Computed values

r2SCAN+rVV10 predicts that BiSCl (space group P21/m) has a mass density of 5.78 g/cm3, a formation energy ΔEcp relative to the most competing phases of 13 meV atom⁻¹ and an energy of cohesion of 3.13 eV per atom. As measured, BiSCl (Pnma) has a density of 6.04 g/cm³ (298 K, X-ray).
r2SCAN+U predicts that FeTi2MoO7 (space group P-1) has a mass density of 4.96 g/cm3 and a formation energy ΔEcp relative to the most competing phases of 59 meV atom⁻¹.
DFT (r2SCAN) gives Pb4MnTe5 (space group P-3m1) a mass density of 7.69 g/cm3, a formation energy ΔEcp relative to the most competing phases of 44 meV atom⁻¹ and an energy of cohesion of 3.06 eV per atom.
DFT (r2SCAN) predicts that Cd4Ni3Co2Se9 (space group C2) has a largest local moment of 2.25 μB, a saturation magnetization of 0.00 T and an energy gain of the FM state over the most stable alternative spin configuration of -125 meV per magnetic atom.
r2SCAN+D4 gives SiH2F2 (space group P41212) a net magnetic moment μ of 0.0 μ_B/atom.
hybrid DFT (HSE06) predicts that CuNiO2 (space group C2/m) has a calculated VBM–CBM gap of 2.9 eV. Measurements on CuNiO2 (phase not stated) find a band gap of 2.4 eV (sol-gel film, grain size 115 nm).
hybrid DFT (HSE06) predicts that CsSrTeCl (space group P4/mmm) has a calculated VBM–CBM gap of 2.7 eV.
DFT (r2SCAN) gives filled skutterudite LaFe4P12 an incompressibility of 164 GPa. As measured, it has a bulk modulus of 150 GPa (powder, high-pressure synchrotron XRD).
DFT (r2SCAN) gives KCuWS4 (space group I-4) a mass density of 3.89 g/cm3, a formation energy ΔEcp relative to the most competing phases of -6 meV atom⁻¹ and an energy of cohesion of 4.36 eV per atom.
r2SCAN+rVV10 gives C2Cl6 (space group C2/m) a net magnetic moment μ of 0.0 μ_B/atom.
r2SCAN+U+rVV10 predicts that Cs3HgMn2Br9 (space group R3m) has a mass density of 4.82 g/cm3 and a formation energy ΔEcp relative to the most competing phases of 11 meV atom⁻¹.
DFT (r2SCAN) predicts that the orthorhombic CaCl2 (100) surface (space group Pnnm) (remark: perhaps lowered by a distortion) has a surface energy σ of 0.3 J/m2.